NiPt2Ag3Bi6 (R-3) / DFT-r2SCAN / V/N 23.9 Å3/atom
NbCo3Si4 (R3) / DFT-PBEsol / V/N 12.1 Å3/atom
Al3PSb2 (I-4m2), +0.5% isotropic strain within the (110) plane / vdW-DF-C09 / V/N 26.6 Å3/atom
CdI2-type SnSe2, ε_[1-100] = +2.25%, uniaxial / r²SCAN+D3(BJ)-ATM / V/N 26.8 Å3/atom; vs experiment: unstrained SnSe2 (P-3m1): volume 25.73 Å³/atom (diffraction)
LiY2AuO2Te2 (P-4m2), ε_[100] = +1.6%, uniaxial / OFR2 / V/N 19.4 Å3/atom
α-As, ε_[11-20] = -3%, uniaxial / r²SCAN+rVV10 / V/N 21.9 Å3/atom; vs experiment: unstrained As (R-3m): volume 21.53 Å³/atom (diffraction)
Hf3ZnAl2 (P4/mmm) / optPBE-vdW / V/N 18.7 Å3/atom
KMgCuSe2 (P2/c), at p = 6 GPa / DFT (LDA) / V/N 20.4 Å3/atom
ScHfIrPd (F-43m) / mBEEF / V/N 17.2 Å3/atom
Sr5MgO6 (C2/m) / DFT (LDA) / V/N 15.2 Å3/atom
MnCo (Pmma), at p = 2 GPa / DFT-HSE06 / V/N 9.8 Å3/atom
GaAlAsSb (P3m1), at 4 GPa / DFT (LDA) / V/N 23.7 Å3/atom
BaWSe4 (I4_1/amd) / DFT-r2SCAN / V/N 36.6 Å3/atom
Mo3RuCN3 (Pm) / optPBE-vdW / V/N 10.4 Å3/atom
half-Heusler TaIrGe, +0.8% isotropic strain within the (110) plane / SevenNet-l3i5 (machine-learned potential) / V/N 18.3 Å3/atom
CsO2Cl (Cmcm) / PET-MAD-S 1.6 (machine-learned potential) / V/N 22.7 Å3/atom